1. hexagonal MoWS2Se2 [P-6m2, hexagonal]: GFN1-xTB (tight binding) (remark: doubtful: it relaxed to a cell whose proportions differ from the given one's by over 8%) volume 18.2 Å³/atom
2. monoclinic NaKH4N2 [Pm, monoclinic], 3 GPa: DFT-PBE volume 10.8 Å³/atom
3. cubic AlTi3Rh4 [Im-3m, cubic]: DFT-PBE volume 14.7 Å³/atom
4. α-MnSO4: SevenNet-0 (machine-learned potential) volume 12.7 Å³/atom [observed: volume 12.09 Å³/atom (diffraction)]
5. rhombohedral MgBe3S2Se2 [R3m, rhombohedral]: PET-OMat-S (machine-learned potential) volume 17.9 Å³/atom
6. NbW2Mo [Pmmm]: DFT-PBE volume 16.5 Å³/atom
7. tetragonal Sn7Ir5 [I4mm, tetragonal], +1.5% uniaxial deformation along [001]: MACE-MPA-0 (machine-learned potential) volume 20.4 Å³/atom
8. YReRu2Si2 [Cmmm], +1% uniaxial strain along [100]: SevenNet-0 (machine-learned potential) volume 16.5 Å³/atom
9. monoclinic In2Na2GeS6 [Cc, monoclinic], +1.5% uniaxial deformation along [100]: DFT-PBE volume 26.7 Å³/atom [observed: unstrained In2Na2GeS6 (Cc): volume 25.07 Å³/atom (293 K, diffraction)]
10. orthorhombic HgZnSeTe [Pmm2, orthorhombic], under biaxial strain of -0.5% in the (100) plane: DFT-PBE volume 29.8 Å³/atom
11. Ge3Si [P-6m2], -2% uniaxial strain along [0001]: DFT-PBEsol volume 21.9 Å³/atom
12. trigonal AlGaIn2N4 [P3m1, trigonal], P3m1-type order, 20% pairs of dissimilar atoms: DFT-PBEsol volume 13.2 Å³/atom
13. orthorhombic AlGa2CoDy8 [Cmc21, orthorhombic]: DFT-PBE volume 25.3 Å³/atom
14. monoclinic TaHfSe4 [P2/m, monoclinic]: PBE+D3(BJ) volume 22.4 Å³/atom
15. CoTe [P63/mmc]: DFT-PBEsol volume 16.7 Å³/atom
16. MnP-type FeAs, under biaxial strain of +0.75% in the (100) plane: SevenNet-l3i5 (machine-learned potential) volume 13.5 Å³/atom [observed: unstrained FeAs (Pnma): volume 13.82 Å³/atom (diffraction)]